Computed values

| Crystal | Space group | Case | Functional | Remark | Computed bandgap energy [eV] | observed |
|---|---|---|---|---|---|---|
| SrAuZn3 | I4mm, no. 107 | - | HISS | - | 0.00 | - |
| TaRu | - | (010) film, about 10 Å thick, with Ni for the outermost Ru | DFT-HSE06 | - | 0.00 | - |
| Bi4O7 | P-1, no. 2 | - | GAM | - | 1.22 | band gap 1.82 eV (powder, UV-vis diffuse reflectance) |
| NbWMo2 | Immm | (010) surface, 9.0 Å film | DFT-HSE06 | - | 0.00 | - |
| ZrTi4Fe5 | P4/mmm, no. 123 | - | DFT-r2SCAN | - | 0.00 | - |
| (11-20) VMo2CrN4 surface | P-6m2, no. 187 | d_slab = 5.5 Å | DFT-HSE06 | - | 0.00 | - |
| Zr4I8Br3Cl | Cm, no. 8 | - | r2SCAN+D3(BJ) | doubtful: the cell may not be fully relaxed | 0.26 | - |
| Hf2ZrTiSe8 | C2/m, no. 12 | two-dimensional structure, number of layers: 3 | rev-vdW-DF2 | doubtful: the gap is so narrow that the bands may be crossed or inverted | 0.09 | - |
| Y3Cu4Si2 | C2/m | - | HISS | - | 0.00 | - |
| V4CoRh5Pt2 | C2/m, no. 12 | - | DFT-PBEsol | doubtful: it relaxed to a cell whose proportions differ from the given one's by over 8% | 0.00 | - |
| (110) Fr2RbLuF6 surface | Fm-3m, no. 225 | d_slab = 10.2 Å | HISS | - | 7.68 | - |
| (100) MgRu2Sn2 surface | P4/mbm, no. 127 | d_slab = 7.4 Å | DFT-HSE06 | - | 0.00 | - |
| Li2BeSi | Imm2, no. 44 | - | WC | - | 0.32 | - |
| GaAl4PSb4 | Imm2 | (100) surface, 4.3 Å film | DFT-HSE06 | - | 2.16 | - |
| (001) WNiSi surface | Pnma, no. 62 | d_slab = 13.9 Å | DFT-HSE06 | - | 0.00 | - |
| PbSnPo2 | R-3m | - | DFT-HSE06 | - | 0.22 | - |
| (10-11) YScO3 surface | R-3, no. 148 | d_slab = 18.2 Å | r2SCAN+D3(BJ)-ATM | - | 3.66 | YScO3 (amorphous): band gap 6.0 eV (film) |
| (010) Sc5HfZn6 surface | Cmmm, no. 65 | d_slab = 7.0 Å | DFT-r2SCAN | - | 0.00 | - |
| (100) SrZn2Sn2 surface | P21/m, no. 11 | d_slab = 18.7 Å | DFT-PBEsol | - | 0.00 | - |
| AgNCO | P21/m, no. 11 | - | HSE06+D3 | - | 4.48 | - |
| (001) CrBr2 surface | P42/mnm, no. 136 | d_slab = 3.7 Å | vdW-DF-cx | - | 0.18 | - |
| Ca3Ga2P4 | C2/c, no. 15 | - | DFT-HSE06 | - | 1.69 | - |
| (010) Zr2Ta3Ge4 surface | P21/c, no. 14 | d_slab = 3.5 Å | HSEsol | - | 0.00 | - |
| CsTaSBr4 | C2, no. 5 | - | SCAN+rVV10 | - | 2.22 | - |